compound	symmetry	functional	remark	average volume per atom [Å³ per atom]	expt.
ordered Cs₀.₅Rb₀.₅NaCuP	Pm	DFT (LDA)	-	25.1	-
Bi4Te2S	C2/m	GFN1-xTB (tight binding)	doubtful: it relaxed to a cell whose proportions differ from the given one's by over 8%	28.9	-
Sc₂AsPO₆	R3m	SOGGA11	-	15.7	-
Nb₂O₅	C2/m	DFT-PBEsol	doubtful: a label or description may not fit the structure that was computed	17.5	Nb2O5 (C2/c): volume 11.91 Å³/atom (diffraction)
Ba₂SrIn₃Sn₃H₃	R3	PET-OMAD-S (machine-learned potential)	-	25.0	-
Pb₂MgGeSe₂S₂	C2	hybrid DFT (HSE06)	-	24.2	-
LuScO2	R-3m	r2SCAN+rVV10	-	15.7	-
Ba₃Sr₃Mg₃Zn₂HgN₃	Pmmm	BEEF-vdW	-	26.9	-